Calculated properties

fluorite-type MgF2 in Fm-3m / hybrid DFT (HSE06) / magnetic moment: 0.00 μ_B/atom
YAlC in Cmcm / r2SCAN+rVV10 / mean atomic volume: 17.8 Å3/atom
Zr11Ga5 in Amm2 / DFT (r2SCAN) / spin polarization of the current (negative for minority spin): 3 % / smallest principal value of the plasma frequency tensor: 1.16 eV / largest principal plasma frequency: 2.12 eV / ρλ: 27.3 10⁻¹⁶ Ω m² / resistivity × electron MFP, best axis: 20.8 10⁻¹⁶ Ω m² / worst-axis ρλ product: 57.4 10⁻¹⁶ Ω m²
K3Cd16 in P4/nnc, wavelength: 800, thickness: 10 / r2SCAN, for the best-conducting or the mean polarisation (remark: above a zero of ε1 at 1.02 eV that is too damped to count) / lowest plasmon energy ħω_p (highest-conductivity or averaged polarization): 7.91 eV
Hg3As2O6 in P-31m / DFT (r2SCAN) / ρ_calc: 6.63 g/cc / atomization energy per atom: 3.12 eV per atom
Mg2PdIn2 in P4/mmm, wavelength: 633, thickness: 10 / DFT (r2SCAN) / minimum ħω_p over polarizations: 5.67 eV / middle principal plasma frequency normalised by the highest: 1 / R(633 nm): 86 % / −ε_1/ε_2 at 633 nm: 2.05 / L*: 94 / a*: -2
rhombohedral NaAsF6 in R-3, gap: HSE06, wavelength: 589, thickness: 500 / DFT (r2SCAN) / computed E_P at the smallest direct gap: 0.00 eV
ThBrCl in P3m1 / r2SCAN+rVV10 / ΔH_f: -1.89 eV per atom
tetragonal double perovskite Cs2AgAuCl6 / DFT (r2SCAN) / mean atomic volume: 29.7 Å3/atom [experiment: volume = 29.98 Å³/atom (diffraction)]
NaScF4 in I4_1/a / DFT (r2SCAN) / magnetic moment: 0.00 μ_B/atom
KMgRhF6 in P312 / rev-vdW-DF2 / ρ_calc: 3.33 g/cc / energy relative to competing phases: 13 meV per atom
Ti4Tc in Cmcm / linear response in r2SCAN / electron-phonon coupling constant λ: 0.65
Cu2SbS4 in P-3m1 / DFT-PBEsol / ρ_calc: 4.63 g/cc / N(E_F): 0.39 per eV per atom
AgHg2AsI2 in I-42d / r2SCAN+rVV10 / effective hole mass m_h* along the direction of largest mass: 1.20 m0 / energy separation to the next band at the valence band maximum: 0.61 eV / minimum energy separation to the next conduction band for states near the CBM: 2.60 eV / minimum VB1–VB2 splitting over states near the VBM: 0.53 eV / magnitude of the exchange splitting of the conduction band edge: 0.00 eV / energy separation between the VBM and the opposite-spin valence band edge: 0.00 eV
Rb2P2S6 in Immm / r2SCAN+rVV10 / effective hole mass m_h* along the direction of largest mass: 10.59 m0 / energy separation to the next band at the valence band maximum: 0.26 eV / minimum energy separation to the next conduction band for states near the CBM: 0.69 eV / minimum direct VB1–VB2 splitting near the VBM: 0.14 eV
Cs4AuSb in Cmcm / DFT (r2SCAN) / ρ_calc: 4.99 g/cc / energy relative to competing phases: 41 meV per atom / atomization energy per atom: 1.90 eV per atom
SiC in P6_3/mmc / r2SCAN+rVV10 with independent particles and HSE06's gap / ε_∞ (IPA): 7.22 / variation of the optical absorption onset with polarisation: 0.63 eV / maximum theoretical power conversion efficiency (PCE) of a solar absorber layer 500 nm thick: 24.0 % / optical absorption coefficient α at 589 nm: 10.15 per μm [experiment: SiC (3C, F-43m): electronic permittivity = 6.52 (index squared extrapolated to zero photon energy, refractive index extrapolation)]
Cs2NaSbCl6 double perovskite / r2SCAN with spin-orbit coupling / spin splitting at the top of the valence band with the r2SCAN meta-GGA: 0.000 meV / Rashba spin-orbit coupling strength at the top of the valence band in r2SCAN: 0.00 eV Å / r²SCAN spin-splitting energy ΔE at the CBM: 0.000 meV / CBM Rashba splitting parameter calculated with r²SCAN: 0.00 eV Å / ΔE_valley (VBM, r2SCAN): 0.000 meV
hexagonal delafossite YCuO2 / r2SCAN+rVV10 / ρ_calc: 5.05 g/cc / energy relative to competing phases: 35 meV per atom / atomization energy per atom: 6.16 eV per atom
Na2TlAs5S9 in P1 / DD-r2SCANH with spin-orbit coupling / excess of the smallest direct bandgap over the fundamental bandgap at the DD-r2SCANH level: 0.19 eV
CaDyS2 in Fd-3m / DFT (r2SCAN) / optical transmission window width above the lowest-energy plasmon: 1.74 eV / bandwidth of hyperbolic dispersion: 0.00 eV / chroma C*: 59 / L*: 51 / a*: 39 / b* color value (+ yellow, − blue): 44
CsBaIF2 in I4mm / DFT (r2SCAN) / ρ_calc: 4.59 g/cc / energy relative to competing phases: 96 meV per atom / atomization energy per atom: 4.27 eV per atom
Ba8Hf7TiO24 in C2/m / DFT (r2SCAN) (remark: without LO-TO splitting) / top zone-centre optical mode: 819 cm⁻¹
Cs2HfS3 in Cmcm / r2SCAN+rVV10 / computed min. direct gap: 2.33 eV
Cs2NiSb2 in Cmmm / r2SCAN+rVV10 / highest magnetic moment on any atom: 0.46 μB / saturation magnetisation μ_0M_s: 0.00 T / magnitude of the spin polarization at the Fermi level: 0.0 % / E(lowest non-FM order) − E(FM): -7 meV per magnetic atom
Zn2InSbO6 in R3 / DD-r2SCANH with spin-orbit coupling / computed band-gap energy: 4.07 eV
ZnAl2SiP4 in P222_1 / HSE06 with spin-orbit coupling / minimum direct gap minus fundamental gap from HSE06 with spin-orbit coupling: 0.00 eV / spin–orbit lowering of the HSE06 gap E_g: 0.01 eV
LiBi6Te2 in P-3m1 / DFT-PBEsol / magnetic moment: 0.00 μ_B/atom
Tl2SeBr4Cl2 in I4/mmm / r2SCAN+rVV10 / electron effective mass m*: 0.41 m0
W3NiP4 in R3m / DFT (r2SCAN) / ΔH_f: -0.33 eV per atom
Tm2Hg4Zn3 in C2/m / a learned potential, at 300 K with vibrations, on a structure that the potential relaxed and DFT didn't / V(300 K) from an ML potential including phonons: 20.01 Å3/atom
Sr2SnN in Cmcm / DFT (r2SCAN) / spin polarization of the current (negative for minority spin): 0.0 % / smallest principal value of the plasma frequency tensor: 0.43 eV / largest principal component of the r2SCAN plasma frequency tensor: 5.62 eV / ρλ: 32.6 10⁻¹⁶ Ω m² / resistivity × electron MFP, best axis: 15.1 10⁻¹⁶ Ω m² / root mean square Fermi velocity: 7.43 10⁵ m/s